Calculated properties

Task: estimate the DFT-PBE result for Ir₅VTm₂C₂ (space group P4/mbm).
Answer: volume 14 Å³/atom

Q: What does RPBE give for CsCl-type rubidium iodide (space group Pm3̄m) (ε_biax = -1% in the (001) plane) (remark: without LO-TO splitting)?
A: The highest zone-center phonon frequency is 40 cm-1.
Measurements on RbI (Fm-3m) find a highest zone-centre phonon of 76 cm⁻¹ (film, far-infrared transmission).

Task: estimate the rSCAN result for B3 aluminum phosphide.
Answer: formation energy -0.8 eV/atom
In the lab, it shows a formation enthalpy of -0.8628 eV/atom (single crystal, 298 K).

Q: What does PET-OMat-S (machine-learned potential) give for nitratine (NaNO3) (space group R-3c) (at 4 GPa)?
A: The volume is 12 Å³/atom.
Experimentally, NaNO3 (R-3c) at ambient pressure has a volume of 12.28 Å³/atom (diffraction).

Task: estimate the DFT-PBE result for gallium arsenide (GaAs) (with the lattice vectors of GaP).
Answer: calculated band gap 1.1 eV
Experimentally, unstrained GaAs (sphalerite, F-43m) has a band gap of 1.43 eV (at Γ).

Task: estimate the DFT (LDA) result for ZnMn₂Te₃ (space group P3̄m1) (under uniaxial strain of -1% in the [0001] direction).
Answer: density of states within about 0.2 eV of the Fermi level 0.696 states/eV per atom, spin polarisation near the Fermi level -33.75 %, largest spin moment on one atom 3.405 μB, energy relative to the unstrained cell 0.395 meV/atom and uniaxial stress, positive in tension -0.596 GPa

Q: What does r2SCAN+D3(BJ) give for ZnTe (space group F-43m)?
A: The calculated smallest direct gap is 1.960 eV.
Experiment gives it a band gap of 2.26 eV (bulk).

Task: estimate the DFT-PBEsol result for 2H-barium manganite (space group P6₃/mmc) (ε_biax = -2% in the (101̄0) plane) (remark: not the ground state).
Answer: volume 13 Å³/atom
Experiment gives unstrained BaMnO3 (P63/mmc) a volume of 13.54 Å³/atom (diffraction).

Q: What does DFT-PBEsol give for Cd3Hg3S4Se2 (space group Cm) (+1.6% uniaxial strain along [100])?
A: The longest distance from Se to its first shell of neighbours is 2.655 Å and the mean transverse strain is -0.590 %.

Q: What does DFT-PBEsol give for scheelite SrWO4 (space group I41/a) (remark: doubtful)?
A: The hole mass (harmonic mean over directions) is 2.406 m_e.

Task: estimate the GFN1-xTB (tight binding) result for Si3N4 (space group P63/m) (at 15 GPa, started as P63/m).
Answer: volume 11 Å³/atom
Measurements on Si3N4 (P63/m) at ambient pressure find a volume of 10.42 Å³/atom (diffraction).

Task: estimate the DFT-PBE result for beta-B₂HfO₅ ([001]–[010] shear strain: +2.25%).
Answer: calculated smallest direct gap 4.569 eV

Task: estimate the DFT-PBE result for MoWN₂ (space group P3̄m1) (under uniaxial strain of +0.5% in the [0001] direction).
Answer: mean transverse strain -0.129 %

Task: estimate the DFT-PBEsol result for epsilon-FeSi (space group P213).
Answer: volume 11 Å³/atom

Task: estimate the DFT-PBE result for Fe4C (space group Pm-3m) (spins ferromagnetic).
Answer: formation energy 0.1 eV/atom

Task: estimate the SevenNet-0 (machine-learned potential) result for ZnCd₂MgO₄ (space group P3m1).
Answer: volume 15 Å³/atom

Q: What does DFT-PBEsol give for CuF2 (space group P42/mnm) (+2.4% biaxial strain in the (001) plane, other dimensions held)?
A: The net magnetic moment is 0.3 μB/atom.

Task: estimate the DFT-PBEsol result for NiNa₂O₂ (space group Cmc2₁).
Answer: density 3.872 g/cm³, mean distance to the nearest neighbour 2.049 Å, lattice constant a 2.812 Å, lattice constant b 10.01 Å, lattice constant c 8.326 Å and shortest distance from Ni to another atom 1.871 Å
Measurements on it find a = 2.82, b = 10.14, c = 8.28 Å (diffraction, on the paper's own axes).

Task: estimate the PBE0@PBE result for a two-dimensional structure of gallium selenide (GaSe).
Answer: electron affinity 3.4 eV

Q: What does PW91 give for VO2 (space group P42/mnm) (on the lattice of SnO2)?
A: The net magnetic moment is 0.3 μB/atom.

Q: What does DFT-PBEsol give for face-centered cubic cobalt?
A: The volume is 10 Å³/atom.
Measurements on it find a volume of 11.17 Å³/atom (diffraction).

Task: estimate the DFT-PBE result for InAgCoCe₂ (space group Pmc2₁).
Answer: formation energy -0.3 eV/atom

Task: estimate the DFT-PBEsol result for GaCo₂Fe (space group Cmmm) (ε_biax = +1% in the (001) plane).
Answer: lattice constant a 5.671 Å, lattice constant b 11.43 Å, lattice constant c 2.833 Å, density 8.803 g/cm³, mean distance to the nearest neighbour 2.440 Å and shortest distance from Fe to its first shell of neighbours 2.427 Å

Task: estimate the DFT-PBEsol result for TiTa (space group R-3m).
Answer: volume 17 Å³/atom